DFT results

Crystal & Space group & Case & Theory & Result & experiment \\
\hline
Bi2Te3-type indium(III) telluride & - & - & G₀W₀@r2SCAN & narrowing of the bands at the Fermi level by G0W0 from r2SCAN -5 %; occupied bandwidth by G0W0 from r2SCAN 6.41 eV; quasiparticle weight Z at the Fermi level by G0W0 from r2SCAN 0.705 & - \\
rhombohedral Ca₄HfO₆ & R-3c & - & hybrid DFT (HSE06) & calculated band gap 5.41 eV & - \\
A15 Mo3Ge & Pm-3n & (110) surface & DFT (r2SCAN) & work function 4.56 eV & - \\
orthorhombic TmHg₅ & Cmmm & - & isotropic Eliashberg theory in r2SCAN & superconducting temperature by isotropic Eliashberg theory in r2SCAN 2.4 K & - \\
orthorhombic TiGeO₄ & Cmmm & - & Boltzmann equation in r2SCAN & share of the lattice thermal conductivity that is tunnelling between modes at 300 K by the Boltzmann equation in r2SCAN 2.54 %; ratio of the best direction's lattice thermal conductivity to the worst's at 300 K by the Boltzmann equation in r2SCAN 2.14; lattice thermal conductivity in its worst direction at 300 K by the Boltzmann equation in r2SCAN 12.90 W/(m K); mean width of the phonons, as a share of their frequency, at 300 K by the Boltzmann equation in r2SCAN 2.36 %; mean lattice thermal conductivity at 300 K by the Boltzmann equation in r2SCAN 19.02 W/(m K); mean lattice thermal conductivity in r2SCAN at 300 K in grains of 20 nm 8.59 W/(m K) & - \\
Sr2FeMoO6 & Fm-3m & - & DFT (r2SCAN) & shear modulus 89 GPa; Young's modulus 229 GPa & - \\
cubic LiAlSi & F-43m & - & AMSET without the carriers' screening of phonons (r2SCAN's bands fitted to HSE06's, with spin-orbit coupling) & share of polar phonons in the pure crystal's scattering of electrons at 600 K 78 %; ratio of the best axis's peak power factor with electrons at 600 K by AMSET to the worst axis's at that doping 1.0; peak power factor with electrons at 600 K by AMSET along the best axis 41.4 μW/(cm K²); conductivity with 10¹⁹ electrons per cm³ at 600 K by AMSET 257 S/cm; mobility with 10¹⁹ electrons per cm³ at 600 K by AMSET 160 cm²/(V s) & - \\
YFeO3 & R-3c & - & r2SCAN+U & volume 11.3 Å³ per atom & YFeO3 (Pnma): volume 11.19 Å³/atom (diffraction) \\
monoclinic LaNi₂B₂ & C2/c & - & DFT (r2SCAN) & bulk modulus 153 GPa & - \\
wurtzite CdSe & P63mc & - & derived from AMSET without the carriers' screening of phonons (r2SCAN's bands fitted to HSE06's, with spin-orbit coupling), and from the phonons' Boltzmann equation (r2SCAN) & peak figure of merit with electrons at 300 K for the calculated lattice 0.011 & - \\
spinel Cu₂GeO₄ & - & - & r2SCAN+U with independent particles and r2SCAN+U's gap, at long wavelengths & long-wave birefringence by independent particles 0.288; long-wave refractive index by independent particles 2.18 & - \\
CdInAlTe4 & I-4 & - & AMSET without the carriers' screening of phonons (r2SCAN's bands fitted to HSE06's, with spin-orbit coupling) & share of polar phonons in the pure crystal's scattering of electrons at 900 K 96 %; ratio of the best axis's peak power factor with electrons at 900 K by AMSET to the worst axis's at that doping 6.4; peak power factor with electrons at 900 K by AMSET along the best axis 20.8 μW/(cm K²); conductivity with 10¹⁹ electrons per cm³ at 900 K by AMSET 24 S/cm; mobility with 10¹⁹ electrons per cm³ at 900 K by AMSET 15 cm²/(V s) & - \\
triclinic FeVMoO₇ & P-1 & - & r2SCANh & calculated least direct gap 3.30 eV; calculated band gap with spin-orbit coupling 3.28 eV; density 3.68 g/cm³; energy above competing phases -1 meV/atom & - \\
tetragonal Cu₃GeSe₄ & I-42m & - & DFT (r2SCAN) & phonon-limited resistivity at 300 K 29.9 μΩ cm & - \\
tetragonal Cu₂GaBSe₄ & I-4 & (101)-oriented surface & DFT (r2SCAN) & surface energy 0.39 J/m² & - \\
BaSrO2 & R-3m & - & Boltzmann equation in the hybrid HSE06 & share of the lattice thermal conductivity that is tunnelling between modes at 300 K by the Boltzmann equation in HSE06 6.64 %; ratio of the best direction's lattice thermal conductivity to the worst's at 300 K by the Boltzmann equation in HSE06 1.02; lattice thermal conductivity in its worst direction at 300 K by the Boltzmann equation in HSE06 3.60 W/(m K); mean width of the phonons, as a share of their frequency, at 300 K by the Boltzmann equation in HSE06 5.15 %; mean lattice thermal conductivity in HSE06 at 300 K 3.64 W/(m K) & - \\
orthorhombic Ca₃Au₇Sn₂Ge₂ & Imm2 & - & DFT (r2SCAN) & magnetic moment 0.00 μB per atom & - \\
TaON & P21/c & temperature: 300 & Boltzmann equation in PET-MAD, on a structure that the potential relaxed and DFT didn't & share of the lattice thermal conductivity that is tunnelling between modes at 300 K by the Boltzmann equation in a learned potential 1.32 %; share of the heat-carrying phonons' scattering that is by four-phonon collisions at 300 K by the Boltzmann equation in a learned potential 2.3 %; free path beyond which half of the heat is carried at 300 K by the Boltzmann equation in a learned potential 55.6 nm; lattice thermal conductivity along a at 300 K by the Boltzmann equation in a learned potential 20.81 W/(m K); lattice thermal conductivity along b at 300 K by the Boltzmann equation in a learned potential 22.78 W/(m K); lattice thermal conductivity along c at 300 K by the Boltzmann equation in a learned potential 22.17 W/(m K) & - \\
L21 Ru₂MnGa & - & (111)-oriented surface & DFT (r2SCAN) & surface energy 2.79 J/m² & - \\
tetragonal HoNiSb₂ & P4/nmm & - & r2SCAN, from the optical spectrum & plasma energy of the free electrons 4.36 eV & - \\
monoclinic Ge₂SiS₆ & C2/c & - & r2SCAN+rVV10 & bulk modulus 24 GPa & - \\
cubic La₂Pd₆H & Fm-3m & - & DFT (r2SCAN) & formation energy -0.73 eV per atom & - \\
monoclinic FeAs₄ & P2₁/c & temperature: 300 & hybrid DFT (HSE06) & lattice thermal conductivity in its best direction at 300 K by the Boltzmann equation in HSE06 15.56 W/(m K); mean lattice thermal conductivity with one isotope of each element at 300 K by the Boltzmann equation in HSE06 14.44 W/(m K); share of the heat-carrying phonons' scattering that is by four-phonon collisions at 300 K by the Boltzmann equation in HSE06 2.0 %; free path beyond which half of the heat is carried at 300 K by the Boltzmann equation in HSE06 121.9 nm; lattice thermal conductivity along a at 300 K by the Boltzmann equation in HSE06 15.56 W/(m K); lattice thermal conductivity along b at 300 K by the Boltzmann equation in HSE06 13.31 W/(m K) & - \\
tetragonal Pd₂InAl & P4/mmm & - & DFT (r2SCAN) & volume 15.8 Å³ per atom & - \\
monoclinic Mg₃Nb₂O₈ & C2/m & (010)-oriented surface & DFT (r2SCAN) & surface energy 0.88 J/m² & - \\
tetragonal Dy₅Mg₂ & I4/mmm & - & DFT-PBEsol & density 7.36 g/cm³; energy above competing phases 28 meV/atom; states at Fermi level 1.09 per eV per atom & - \\
trigonal K₂Fe₄O₇ & P-31m & - & r2SCAN+U & magnetic moment 0.00 μB per atom & - \\
monoclinic Li₄FeSbO₆ & C2 & (001)-oriented surface & r2SCAN+U & surface energy 0.92 J/m² & - \\
monoclinic Y₆As₅ & C2/m & - & DFT (r2SCAN) & volume 26.3 Å³ per atom & - \\
Zr5NbC6 & C2/m & - & r2SCAN with the coupling to phonons & Sommerfeld coefficient γ in r2SCAN 6.97 mJ/(mol K²) & - \\
monoclinic SrFeTeO₆ & C2 & - & r2SCAN, with PBEsol+U's ε∞ & highest vibration at Γ, with the longitudinal shift 731 cm⁻¹; static birefringence 2.08 & - \\
MgZnTeS & R3m & - & r2SCAN+rVV10 & magnetic moment 0.00 μB per atom & - \\